BaVS3 (Cmcm): calculated and measured properties

Volume
- calculated, r2SCAN+rVV10: 23.69 Å³/atom
- calculated, r2SCAN+U+rVV10: 23.82 Å³/atom
- measured: 21.73 Å³/atom (diffraction)